HfSn$_{2}$O$_{6}$ in P-31m
functional: PET-MAD-S 1.6+D3(BJ) (machine-learned potential)
cell volume per atom: 12.0 Å3/atom

NaAg$_{3}$TiS$_{4}$ in P-43m
functional: MACE-MPA-0 (machine-learned potential)
cell volume per atom: 25.2 Å3/atom

CdZn4Se4Te in R3m, at 1 GPa
functional: DFT-HSE06
cell volume per atom: 24.9 Å3/atom

Al$_{5}$N$_{3}$P$_{2}$ in R3m
functional: HISS
cell volume per atom: 13.8 Å3/atom

Sr$_{2}$BiCl in R-3m
functional: HSE12
cell volume per atom: 36.1 Å3/atom

BaSr$_{3}$Cl$_{8}$ in Pm-3m
functional: PET-MAD-S 1.6 (machine-learned potential)
cell volume per atom: 29.6 Å3/atom

ScTaAg$_{8}$ in P4/m
functional: r2SCAN+SOC
cell volume per atom: 17.4 Å3/atom

Ag$_{7}$In in Fm-3m
functional: PET-MAD-S 1.6 (machine-learned potential)
cell volume per atom: 18.0 Å3/atom

HfTaB2 in Amm2
functional: optB88-vdW
cell volume per atom: 12.1 Å3/atom

LiLaS2 in R-3m
functional: DFT-PBEsol
cell volume per atom: 22.2 Å3/atom

rutile vanadium dioxide in P4$_{2}$/mnm, +1.5% (110) biaxial strain
functional: SevenNet-0 (machine-learned potential)
cell volume per atom: 10.6 Å3/atom
lab value: unstrained VO2 (P42/mnm): volume 9.77 Å³/atom (diffraction)

KAsF$_{6}$ (potassium hexafluoroarsenate) in R-3
functional: LAK
cell volume per atom: 13.0 Å3/atom
lab value: volume 14.17 Å³/atom (291 K, diffraction)

LuCr2Si2 in I4/mmm
functional: DFT-HSE06
cell volume per atom: 16.9 Å3/atom

ZrPdCu in I4mm
functional: optPBE-vdW
cell volume per atom: 16.8 Å3/atom

NiSi (nickel monosilicide) in C2/m
functional: DFT-PBEsol
cell volume per atom: 12.4 Å3/atom
lab value: NiSi (Pnma): volume 12.10 Å³/atom (diffraction)

Ga2Se2Te in I41md, -1% uniaxial strain along [001]
functional: DFT-PBEsol
cell volume per atom: 28.0 Å3/atom
lab value: unstrained Ga2Se2Te (I41md): volume 28.26 Å³/atom (diffraction)

LaNbO$_{4}$ (lanthanum niobate) in F-43m
functional: vdW-DF3-opt1
cell volume per atom: 35.7 Å3/atom
lab value: LaNbO4 (C2/c): volume 13.95 Å³/atom (diffraction)

GaAl$_{2}$N$_{3}$ in I4/mmm, under 20 GPa pressure
functional: DFT-r2SCAN
cell volume per atom: 8.1 Å3/atom

Na$_{2}$MgGeSe$_{4}$ in I-4, under 1 GPa pressure
functional: r2SCAN+rVV10
remark: doubtful: it relaxed to a cell whose proportions differ from the given one's by over 8%
cell volume per atom: 25.4 Å3/atom

3C-silicon carbide in F-43m, +3% (111) biaxial strain
functional: DFT-PBEsol
cell volume per atom: 10.9 Å3/atom
lab value: unstrained SiC (F-43m): volume 10.35 Å³/atom (diffraction)

RbCrS$_{2}$ in R3m
functional: MS-PBEl
cell volume per atom: 22.2 Å3/atom

Ba2LuPO6 in Fm-3m
functional: PBEsol+D3(BJ)
cell volume per atom: 12.3 Å3/atom

Ta$_{2}$MoVC$_{4}$ in Pmm2
functional: DFT-r2SCAN
cell volume per atom: 10.7 Å3/atom

Cs$_{2}$AgF$_{3}$ in Immm
functional: vdW-DF3-opt1
cell volume per atom: 21.4 Å3/atom

Eu$_{2}$FeH$_{6}$ in Fm-3m, +1% (001) biaxial strain
functional: DFT-HSE06
cell volume per atom: 11.1 Å3/atom

scheelite scandium vanadate
functional: PET-OMAD-S (machine-learned potential)
cell volume per atom: 10.3 Å3/atom
lab value: ScVO4 (I41/amd): volume 11.79 Å³/atom (296 K, diffraction)

MoVSi in P4/nmm
functional: DFT-r2SCAN
cell volume per atom: 13.8 Å3/atom

HfIr$_{2}$Si$_{2}$ in I4/mmm
functional: DFT-PBEsol
cell volume per atom: 15.2 Å3/atom

MgPO$_{3}$ in R-3
functional: SevenNet-0 (machine-learned potential)
cell volume per atom: 9.7 Å3/atom

Cr$_{2}$Mn$_{3}$Al in P4/mmm, under 5 GPa pressure
functional: DFT-PBEsol
cell volume per atom: 10.9 Å3/atom

CsLiZnTe$_{2}$ in I-4m2
functional: PET-OMAD-S (machine-learned potential)
cell volume per atom: 30.0 Å3/atom

HfTiCSb in P-6m2
functional: r2SCAN+D3(BJ)-ATM+SOC
cell volume per atom: 16.0 Å3/atom